Calculated properties

1. Zr2Zn in I4/mmm, point defect N_i[0], 27-site supercell, μ_Zn at the Zn-rich limit: LDA defect formation energy -3.60 eV
2. Cd2SeTe in P3m1, point defect Sb_Te, sublattice concentration 1/9: PBE lattice constant a 4.517 Å, lattice constant c 7.471 Å, mean distance from the doped site to its 4 nearest neighbours 2.782 Å, change in volume per atom -0.235 %
3. zirconium silicon telluride in P4/nmm, point defect P_Te, sublattice concentration 1/16: SevenNet-0+D3(BJ) (machine-learned potential) substitution energy 0.16 eV
4. Bi2Sb2S3Te3, point defect P_S (next to 3 Sb) in a sheet, sublattice concentration 1/6: PBE+D3(BJ) (remark: doubtful) net spin moment of the cell 0.383 μB, largest spin moment on one atom 0.040 μB
5. matlockite-type SrFCl in P4/nmm: PBE+D3 volume 20.0 Å³ per atom [lab value: volume = 19.74 Å³/atom (diffraction)]
6. Sn2SeTe in R-3m, (11-20) slab, film thickness 6.5 Å: LDA work function 4.56 eV
7. TaW in Cmmm, (100) slab, film thickness 12.8 Å: PET-MAD-S 1.6 (machine-learned potential) surface energy 3.51 J/m²
8. NiSeS in P21/c: PBEsol volume 15.5 Å³ per atom
9. Al2AsP in Pmc21: optB88-vdW calculated band gap 1.85 eV
10. Ge2Si7C in Cm: PBEsol lattice constant a 12.35 Å, lattice constant b 3.709 Å, lattice constant c 9.172 Å
11. MoTi in Cmmm, (010) slab, film thickness 11.6 Å: PBEsol surface energy 2.42 J/m²
12. Pb4SSe3 in Pmm2: rev-vdW-DF2 lattice constant a 4.325 Å, lattice constant b 12.26 Å, lattice constant c 4.329 Å
13. TaBa2LaO6 in C2/m, (010) slab, film thickness 9.1 Å: PW91 electron affinity 2.50 eV
14. Ni2PtCoSi4 in Pm: PBEsol density of states within about 0.4 eV of the Fermi level 0.288 states/eV per atom, shear modulus (Hill average) 94.08 GPa, Young's modulus (Hill average) 243.1 GPa, Poisson's ratio (Hill average) 0.292
15. NbTaTi2C4 in R3m: r2SCAN density of states within about 0.4 eV of the Fermi level 0.280 states/eV per atom
16. monoclinic caustic soda, point defect F_i[0], calculated in a cell of 24 atoms: TPSS calculated widest gap near the Fermi level 4.011 eV, calculated gap between filled and empty levels 0.000 eV
17. BiScSSeTe, point defect Se_S[0] (next to 2 Bi and 4 Sc) in a sheet, calculated in a cell of 20 atoms: LDA (remark: doubtful) electron affinity 5.16 eV
18. BiBaO2Cl in Cmcm, (100) slab, film thickness 8.7 Å: PBEsol+D3(BJ) ionization potential 4.63 eV
19. MoWTe4 in P-6m2, point defect Al_Mo, sublattice concentration 1/4: rev-vdW-DF2 (remark: doubtful) substitution energy 2.32 eV
20. HgCdMgTe3 in C222: LAK (remark: doubtful: it includes the strain energy of another functional's geometry) energy of formation -0.52 eV per atom
21. molybdic anhydride in P6/mmm: r2SCAN bulk modulus 177 GPa
22. D019 CdMg3, (0001) slab, film thickness 7.7 Å: PBE density of states within about 0.2 eV of the Fermi level 0.564 states/eV per atom
23. SnZrBa2O6 in P4/mmm: MACE-MPA-0+D3(BJ) (machine-learned potential) volume 14.8 Å³ per atom
24. rocksalt germanium(II) telluride in Fm-3m, (100) slab, film thickness 18.0 Å: LDA (remark: doubtful: the cells may differ in a second way, such as a distortion that only some of them made, so their differences needn't come from the stated change) mean distance to the nearest neighbour 2.771 Å, distance between the film's outermost nuclei 14.67 Å, shortest distance between two atoms 2.732 Å